DFT results

Calculations on B2 MgAg (No. 221) (P = 6 GPa) with PBEsol yield a volume of 16.5 Å3/atom. When MgAg (Pm-3m) at ambient pressure is measured, the volume is 18.00 Å³/atom (diffraction).
Calculations on Ni₂AgSn (No. 225) with MACE-MPA-0 (machine-learned potential) yield a volume of 14.7 Å3/atom.
Calculations on Pb₂GeSiO₈ (No. 35) with PBEsol yield a volume of 11.1 Å3/atom.
With PET-OMat-S (machine-learned potential), we obtain for Ta₃VO₁₀ (No. 6) (+2% [100] uniaxial strain) a volume of 13.9 Å3/atom.
Calculations on Pb₃HfNb₂O₉ (No. 65) (biaxially strained by +1% in the (100) plane) with LDA yield a volume of 13.2 Å3/atom.
Calculations on PbZnSSe (No. 156) with PET-MAD-S 1.6 (machine-learned potential) yield a volume of 28.3 Å3/atom.
Calculations on TaNbC2 (P-3m1) with PBE yield a volume of 11.2 Å3/atom.
With r²SCAN+rVV10, we obtain for SnMoS₄ (No. 187) (biaxially strained by +2.4% in the (0001) plane) a volume of 20.9 Å3/atom.
With PET-MAD-S 1.6 (machine-learned potential), we obtain for Hg₂AsI (No. 160) a volume of 34.3 Å3/atom.
Calculations on Mg7ZnO8 (Cmmm) with LDA yield a volume of 9.1 Å3/atom.
With GFN1-xTB (tight binding), we obtain for Mo₄SSe₇ (No. 156) (biaxially strained by -0.5% in the (0001) plane) (remark: doubtful: it relaxed to a cell whose proportions differ from the given one's by over 8%) a volume of 19.8 Å3/atom.
Calculations on MnFeB₂ (No. 26) with RPBE yield a volume of 8.3 Å3/atom.
With PBEsol, we obtain for hexagonal close-packed rhenium (biaxially strained by +0.75% in the (0001) plane) a volume of 14.7 Å3/atom. Experimentally, unstrained Re (P63/mmc) has a volume of 14.71 Å³/atom (diffraction).
With Stillinger-Weber (force field), we obtain for 4H-zinc(II) sulfide (input structure in space group P63mc) a volume of 19.7 Å3/atom. In experiments on it, the volume is 19.81 Å³/atom (4-layer polytype, diffraction).
Calculations on Ba2TiSnO6 (P4/mmm) (-2.25% biaxial strain in the (110) plane) with PET-MAD-S 1.6+D3(BJ) (machine-learned potential) yield a volume of 12.9 Å3/atom.
With PBE, we obtain for Ag₆AsPO₈ (No. 195) (P = 4 GPa) a volume of 14.1 Å3/atom.
Calculations on TiTaC (No. 156) with r2SCAN yield a volume of 13.4 Å3/atom.
With PBE, we obtain for Al2AsSb (R3m) (+1% biaxial strain in the (11-20) plane) a volume of 27.2 Å3/atom.
With PET-OMat-S+D3(BJ) (machine-learned potential), we obtain for GeWO₅ (No. 107) a volume of 16.5 Å3/atom.
Calculations on Si₂C₃ (No. 119) (-2.4% [001] uniaxial strain) with CHGNet 0.3.0 (machine-learned potential) yield a volume of 9.5 Å3/atom.
With r2SCAN, we obtain for CoPt₃Si₄ (No. 6) (biaxially strained by +1% in the (001) plane) a volume of 14.3 Å3/atom.
Calculations on PdNiTe4 (P2/m) (+1.5% biaxial strain in the (001) plane) with PBE+D3(BJ) yield a volume of 23.2 Å3/atom.
Calculations on Sc2InN3 (I4/mmm) (-0.75% uniaxial strain along [110]) with PBEsol yield a volume of 11.6 Å3/atom.
With PBE, we obtain for cubic strontium hafnate (No. 221) a volume of 14.1 Å3/atom.